Simulation summary

| crystal | symmetry | system | theory | remark | result | observed |
|---|---|---|---|---|---|---|
| Ti2MoRu | P2/m | - | GGA-PBEsol | - | formation energy -0.3 eV per atom | - |
| cubic TiCaO<sub>3</sub> | Pm-3m | - | DFT-LDA | without LO-TO splitting | highest zone-center phonon 621 cm⁻¹ | - |
| Co | I4/mmm | - | GGA-PBEsol | - | volume 11 Å³ per atom | Co (Fm-3m): volume = 11.17 Å³/atom (diffraction) |
| HgCu<sub>3</sub>C | Pm-3m | +1.2% equibiaxial strain in (001) | GGA-PBE | without LO-TO splitting | highest zone-center phonon 581 cm⁻¹ | - |
| CdHgSeTe | P3m1 | - | Stillinger-Weber (force field) | - | shear modulus (Hill average) 19.50 GPa; Young's modulus (Hill average) 51.35 GPa; elastic constant C11 74.46 GPa; elastic constant C12 35.42 GPa; elastic constant C13 30.77 GPa; elastic constant C33 77.18 GPa | - |
| Sn<sub>2</sub>AuCu<sub>2</sub>Ni | I4mm | - | LAK | doubtful: it includes the strain energy of another functional's geometry | formation energy 0.1 eV per atom | - |
| Ti<sub>3</sub>NbO<sub>8</sub> | C222 | +4.5% [100]/[010] shear strain | CHGNet 0.3.0 (machine-learned potential) | - | energy relative to the unstrained cell 1.183 meV/atom; shear stress 0.704 GPa | - |
| VAsO<sub>4</sub>F | C2/c | - | PBE+U | - | volume 13 Å³ per atom | - |
| AlScGa<sub>2</sub>O<sub>6</sub> | P1 | +1.5% equibiaxial strain in (100) | PBE0+D3(BJ)-ATM | - | calculated smallest direct gap 5.705 eV | - |
| Co<sub>2</sub>Al<sub>2</sub>WTi | C222<sub>1</sub> | - | AM05 | - | calculated band gap 0.0 eV | - |
| ZrS<sub>2</sub> | P-3m1 | (0001) plane strained biaxially by -1.5%, remaining dimensions unchanged | TASK | - | hole mass (harmonic mean over directions) 0.651 m_e | - |
| PtTiSi | Pnma | - | r²SCAN | - | volume 15 Å³ per atom | - |